Simulation summary

Li2AuGa [F-43m] was studied in MS2, where its DOS within ~0.2 eV of EF equals 0.289 states/eV per atom and its avg. Fermi velocity vF equals 10.58 10⁵ m/s.
TiSi3C3Sn [P3m1] was studied in PBEsol, where its calculated bandgap energy equals 0.0 eV.
ZrTaC2 [R-3m] was studied in LDA, where its DOS within ~0.2 eV of EF equals 0.286 states/eV per atom and its avg. Fermi velocity vF equals 7.198 10⁵ m/s.
Within PBE, AsMn2SbO6 [R3m] (-1.5% biaxial strain in the (0001) plane) is found to have an atomic volume of 13 A^3/atom.
Within HSE06@PBE, NbPO5 [P4/nmm] is found to have a calculated bandgap energy of 5.3 eV.
AgCo2Al3 [P2/m] was studied in PET-OMat-S (machine-learned potential) (remark: without LO-TO splitting), where its highest-frequency Γ mode without LO–TO splitting equals 351 cm-1.
Within LDA, W3MoS8 [P-6m2] is found to have an atomic volume of 17 A^3/atom.
Within r2SCAN, La5Pb3 [P63/mcm] (+1.2% biaxial strain in the (0001) plane) is found to have a relative change in the (0001) interplanar spacing of -1.061 %.
wurtzite MgTe [P63mc] was studied in r2SCAN, where its static relative permittivity equals 7. Experiment gives it a static permittivity of 6.1 (β, wurtzite).
Within LDA, α-titanium nitride bromide [Pmmn] (remark: doubtful) is found to have an electron effective mass of 0.21 m_0.
In2S2Te [I4/mmm] was studied in WC (remark: doubtful: it includes the strain energy of another functional's geometry), where its ΔEf equals -0.1 eV atom⁻¹.
Within AM05+U, Cu2InGaO4 [P-3m1] is found to have a bulk modulus B0 of 140 GPa.
Within optB88-vdW, potassium bromide [Fm-3m] (on the lattice of KCl) is found to have an electron effective mass of 0.37 m_0. Measurements on unstrained KBr (rock salt, Fm-3m) find an electron mass of 0.71 m_e (polaron mass).
NaInS2 [R-3m] was studied in PET-OMat-S (machine-learned potential), where its min. optical phonon freq. at Γ (imag. as negative) equals 113.9 cm-1.
CuHFCl [R3m] (+1% biaxial strain in the (0001) plane) was studied in r²SCAN+D4, where its strain energy equals 0.993 meV per atom and its mean in-plane stress σ∥ (positive = tensile) equals 0.930 GPa.
Within PBE, chalcopyrite CuGaS2 [I-42d] (started as I-42d) is found to have an atomic volume of 19 A^3/atom. When it is measured, the volume is 18.72 Å³/atom (diffraction).
Within PBE, CsCl-type rubidium chloride (+3.6% uniaxial strain along [110]) is found to have an atomic volume of 32 A^3/atom. In the lab, unstrained RbCl (Fm-3m) shows a volume of 35.63 Å³/atom (diffraction).
GeSiO4 [Cmmm] (+1% uniaxial strain along [010]) was studied in optB88-vdW, where its strain energy equals 1.203 meV per atom and its uniaxial stress (+ tensile, − compressive) equals 4.275 GPa.
Within PBE, Cd3SnTe4 [Imma] (remark: doubtful) is found to have a relative energy vs. P4/mmm ordering of -8.371 meV per atom.
Ge2Bi2Te5 [R3m] (+1% biaxial strain in the (0001) plane) was studied in rev-vdW-DF2, where its strain energy equals 1.307 meV per atom and its mean in-plane stress σ∥ (positive = tensile) equals 0.683 GPa.
Within PBE+D3(BJ), CaCdCl4 [P2/m] is found to have a min. optical phonon freq. at Γ (imag. as negative) of 52.91 cm-1, a direction-averaged optical dielectric constant of 3.126 and a directionally averaged long-wavelength refractive index of 1.768.
Within MACE-MPA-0 (machine-learned potential), ScIn2Al3N6 [P31m] is found to have an atomic volume of 13 A^3/atom.
Within RPBE, Na6S5O [P31m] (+3.6% biaxial strain in the (0001) plane, other dimensions held) is found to have an electron effective mass of 0.36 m_0.
Cd3HgSe2Te2 [P3m1] was studied in Stillinger-Weber (force field), where its atomic volume equals 31 A^3/atom.
Ga6NP5 [C222] was studied in GFN1-xTB (tight binding), where its θD from the mean sound velocity equals 381.6 K.
L12 NbCo3 (-3% biaxial strain in the (001) plane) was studied in PBE, where its density equals 9.671 g/cc, its average nearest-neighbour interatomic distance equals 2.490 Å, its shortest bond length from Co to its first coordination sphere equals 2.490 Å, its longest Co bond length in the first coordination shell equals 2.567 Å and its relative change in the (001) interplanar spacing equals 2.925 %.
TlLaTa2O7 [P4/mmm] was studied in PBEsol, where its electron effective mass equals 0.50 m_0.
GeSi11 [Cm] (-0.8% biaxial strain in the (001) plane) was studied in GFN1-xTB (tight binding), where its strain energy equals 1.262 meV per atom and its mean in-plane stress σ∥ (positive = tensile) equals -1.170 GPa.
Within r2SCAN, PtPd3Ge2Si2 [Pm] (at 4 GPa) is found to have a DOS within ~0.2 eV of EF of 0.226 states/eV per atom.
Within rVV10, PbSi2CGe2 [P3m1] (+0.8% biaxial strain in the (0001) plane) is found to have an atomic volume of 20 A^3/atom.
Within PBE, pyrite-type stannic oxide is found to have a lattice parameter along the a axis of 5.175 Å, a density of 7.223 g/cc, an average nearest-neighbour interatomic distance of 2.113 Å, a shortest bond length from O to its first coordination sphere of 2.113 Å and a longest O bond length in the first coordination shell of 2.113 Å. In the lab, SnO2 (cassiterite, P42/mnm) shows a density of 6.9 g/cm³ (specific gravity).
tetramanganese nitride [Pm-3m] was studied in AM05, where its DOS within ~0.2 eV of EF equals 0.974 states/eV per atom, its spin polarization P close to the Fermi level equals 58.64 % and its highest spin magnetic moment among all atomic sites equals 2.438 Bohr magnetons. In the lab, Mn4N (Pm-3m) shows an ordered moment of 4 μB (for Mn, corner site, approximate).